crystal	symmetry	case	theory	remark	result	lab value
In$_{4}$Pd$_{4}$BiSb$_{3}$	P$\bar{4}$3m	-	HSE	-	theoretical band gap 0.0 eV	-
MgZnO$_{2}$	R3m	under 4 GPa	GGA-PBEsol	-	theoretical band gap 1.7 eV	Mg0.5Zn0.5O (alloy): band gap 4.5 eV (film)
ScZn$_{2}$	Cmmm	-	DFT-LDA	doubtful: it includes the strain energy of another functional's geometry	energy relative to the P6/mmm structure -0.30 meV/atom	-
YPd$_{2}$Sn	Fm$\bar{3}$m	-	PET-OMAD-S (machine-learned potential)	-	volume 19 Å³ per atom	volume 18.81 Å³/atom (diffraction)
Ba$_{4}$SeSH$_{4}$	Cmmm	-	B1WC	-	volume 23 Å³ per atom	-
TiNbN$_{2}$	I4$_{1}$/amd	-	r²SCAN	-	formation energy -1.5 eV per atom	-
AgCd$_{2}$InS$_{4}$	I$\bar{4}$2m	under 6 GPa	HSE	-	lattice constant a 5.747 Å; lattice constant c 11.19 Å; density 5.172 g/cm³; mean distance to the nearest neighbour 2.445 Å; shortest distance from Ag to its first shell of neighbours 2.489 Å; longest distance from Ag to its first shell of neighbours 2.489 Å	-
ZrIrCoAl	F$\bar{4}$3m	+1.2% biaxial strain parallel to (001)	r²SCAN	-	density 10.03 g/cm³; mean distance to the nearest neighbour 2.708 Å; shortest distance from Ir to its first shell of neighbours 2.708 Å; longest distance from Ir to its first shell of neighbours 2.708 Å; strain normal to the (001) plane -1.197 %	-
YNi$_{2}$Cu$_{4}$	I4/mmm	-	HSE	-	volume 14 Å³ per atom	-
Hf$_{2}$InN	R$\bar{3}$m	-	MACE-MPA-0 (machine-learned potential)	-	lowest optical phonon at the zone centre (negative if imaginary) 78.31 cm⁻¹	-
AcSCl	F-43m	-	HSE	-	theoretical smallest direct gap 4.837 eV	-
MgZrRu$_{4}$	F$\bar{4}$3m	+2% biaxial strain parallel to (001)	r²SCAN+D3(BJ)-ATM	-	volume 16 Å³ per atom	-
Al5C3N	P63mc	+2% biaxial strain in the (0001) plane	DFT-LDA	-	volume 11 Å³ per atom	unstrained Al5C3N (P63mc): volume 11.22 Å³/atom (diffraction)
Mg$_{6}$TeS$_{4}$Se	Cm	-	GGA-PBEsol	-	transverse speed of sound in a polycrystal 2.413 km/s; elastic Debye temperature 278.0 K	-
V$_{2}$MoTe$_{6}$	C2/m	-0.75% uniaxial deformation along [010]	r²SCAN+D3(BJ)	-	volume 25 Å³ per atom	-
GePb2Si2C4Sn	P1	-1% uniaxial strain along [001]	HSE	-	lowest optical phonon at the zone centre (negative if imaginary) 91.96 cm⁻¹	-